Computed values

HSE06 run on ordered Ga₀.₂Al₀.₈N in No. 160, at a pressure of 2 GPa finished: calculated smallest direct gap = 4.627 eV
LDA (VWN) run on Rb₂S in No. 225, at the lattice parameters of K₂S finished: calculated smallest direct gap = 2.601 eV
HSE06+D3(BJ) run on B3 BeSe finished: calculated smallest direct gap = 5.504 eV; vs measured: smallest direct gap 5.5 eV (zincblende, direct gap at zone centre)
rVV10 run on SrGe₂Br₆ in No. 12 finished: calculated smallest direct gap = 2.527 eV
HISS run on ordered In₀.₈Ga₀.₂N in No. 160 finished: calculated smallest direct gap = 1.404 eV; vs measured: In0.8Ga0.2N (alloy, P63mc): band gap 0.98 eV (film, 10 K, photoluminescence)
rMS-RPBEl run on orthorhombic SiS2 in Ibam finished: calculated smallest direct gap = 3.651 eV
PBEsol0 run on Cs₂Al₂Sb₂S in No. 12 finished: calculated smallest direct gap = 2.203 eV
rSCAN run on LiBrF6 in R-3m finished: calculated smallest direct gap = 3.922 eV
r2SCAN run on InTaF₆ in No. 225 finished: calculated smallest direct gap = 4.104 eV
GW (G0W0@PBEsol) run on KLaTi2O6 in Imm2 finished: calculated smallest direct gap = 3.633 eV
DD-PBE0 run on AlNbO4 in F-43m finished: calculated smallest direct gap = 9.169 eV
HSE06 run on ordered BeS₀.₅Se₀.₅ in No. 115, +2% (100) biaxial strain finished: calculated smallest direct gap = 3.624 eV
HSE06 run on chalcopyrite-type ZnSnP₂ finished: calculated smallest direct gap = 1.745 eV; vs measured: band gap 1.45 eV (chalcopyrite, 300 K, direct, undoped)
HSE06 run on AgAl₃P₂Te₂ in No. 115 finished: calculated smallest direct gap = 1.529 eV
r2SCANh run on Pb₂CdSn₂S₅ in No. 166, -0.75% (0001) biaxial strain finished: calculated smallest direct gap = 0.809 eV, energy relative to the unstrained cell = 0.822 meV/atom, mean in-plane stress, positive in tension = -0.722 GPa
BEEF-vdW run on MgScNO in No. 51 finished: calculated smallest direct gap = 2.274 eV